DFT results

DFT (r2SCAN) run on orthorhombic Sc3CuO (space group No. 63), at 1.5 GPa finished: unit-cell edge length a = 3.285 Å, unit-cell parameter b = 11.25 Å, unit cell dimension c = 8.629 Å, volumetric mass density = 4.465 g/cm^3, average nearest-neighbour interatomic distance = 2.341 Å, shortest Cu–neighbor distance in the first coordination shell = 2.692 Å
DFT (r2SCAN) run on orthorhombic NbW3Mo (space group No. 42), at 6 GPa finished: unit-cell edge length a = 3.163 Å, unit-cell parameter b = 4.477 Å, unit cell dimension c = 22.47 Å, volumetric mass density = 15.45 g/cm^3, average nearest-neighbour interatomic distance = 2.719 Å, shortest Mo–neighbor distance in the first coordination shell = 2.709 Å
hybrid DFT (HSE06) run on tetragonal ordered In0.2Al0.8P0.2Sb0.8 (space group No. 82) finished: unit-cell edge length a = 9.617 Å, unit cell dimension c = 6.093 Å, volumetric mass density = 4.366 g/cm^3, average nearest-neighbour interatomic distance = 2.550 Å
DFT (r2SCAN) run on rhombohedral In4Al3P4As3 (space group No. 160), at 0.5 GPa finished: unit-cell edge length a = 4.096 Å, unit cell dimension c = 70.31 Å, volumetric mass density = 4.335 g/cm^3, average nearest-neighbour interatomic distance = 2.455 Å, shortest In–neighbor distance in the first coordination shell = 2.529 Å, distance from indium to the furthest atom in its first coordination sphere = 2.640 Å
DFT (r2SCAN) run on tetragonal Ir3Si (space group No. 140), (001) in-plane biaxial strain of +1.5% finished: unit-cell edge length a = 5.333 Å, unit cell dimension c = 7.888 Å, volumetric mass density = 17.90 g/cm^3, average nearest-neighbour interatomic distance = 2.473 Å, shortest Si–neighbor distance in the first coordination shell = 2.408 Å, distance from silicon to the furthest atom in its first coordination sphere = 2.667 Å [measured: unstrained Ir3Si (SeTl type, I4/mcm): density 18.52 g/cm³; unstrained Ir3Si (U3Si type, I4/mcm): a = 5.222, c = 7.954 Å]
hybrid DFT (HSE06) run on Rb2TiBrCl5 (space group I4mm), +1.5% uniaxial strain along [110] finished: unit-cell edge length a = 7.274 Å, unit cell dimension c = 10.22 Å, volumetric mass density = 2.924 g/cm^3, average nearest-neighbour interatomic distance = 2.641 Å, shortest Ti–neighbor distance in the first coordination shell = 2.330 Å, distance from titanium to the furthest atom in its first coordination sphere = 2.529 Å
DFT (r2SCAN) run on tetragonal Sr4Cr3O10 (space group No. 139), (001) in-plane biaxial strain of -0.8% (remark: not the ground state) finished: unit-cell edge length a = 3.806 Å, unit cell dimension c = 27.98 Å, volumetric mass density = 5.460 g/cm^3, average nearest-neighbour interatomic distance = 2.071 Å, shortest O–neighbor distance in the first coordination shell = 1.903 Å, distance from oxygen to the furthest atom in its first coordination sphere = 1.990 Å
DFT (r2SCAN) run on hexagonal Ta4SnC2As (space group No. 187), (0001) in-plane biaxial strain of +0.8% finished: unit-cell edge length a = 3.326 Å, unit cell dimension c = 12.59 Å, volumetric mass density = 12.96 g/cm^3, average nearest-neighbour interatomic distance = 2.359 Å, shortest As–neighbor distance in the first coordination shell = 2.653 Å, distance from arsenic to the furthest atom in its first coordination sphere = 2.653 Å
hybrid DFT (HSE06) run on monoclinic Sr2RuFeO6 (space group No. 12), -1% axial strain in the [100] direction (remark: doubtful: a label or description may not fit the structure that was computed) finished: unit-cell edge length a = 9.601 Å
DFT (r2SCAN) run on orthorhombic ordered Ga0.8Al0.2P0.4As0.6 (space group No. 44), (010) in-plane biaxial strain of -2.4% finished: unit-cell edge length a = 3.855 Å, unit-cell parameter b = 4.008 Å, unit cell dimension c = 27.20 Å, volumetric mass density = 4.684 g/cm^3, average nearest-neighbour interatomic distance = 2.375 Å, shortest Ga–neighbor distance in the first coordination shell = 2.343 Å
DFT-PBEsol run on monoclinic Pt4Ni5 (space group No. 12), without spin polarization finished: unit-cell edge length a = 8.268 Å, unit-cell parameter b = 3.662 Å, unit cell dimension c = 7.857 Å, volumetric mass density = 15.80 g/cm^3, average nearest-neighbour interatomic distance = 2.568 Å
hybrid DFT (HSE06) run on cubic K2TeBr6 (space group Fm-3m) finished: unit-cell edge length a = 10.87 Å, volumetric mass density = 3.542 g/cm^3, average nearest-neighbour interatomic distance = 2.951 Å, shortest Br–neighbor distance in the first coordination shell = 2.696 Å, distance from bromine to the furthest atom in its first coordination sphere = 2.696 Å [measured: a = 10.746 Å (diffraction)]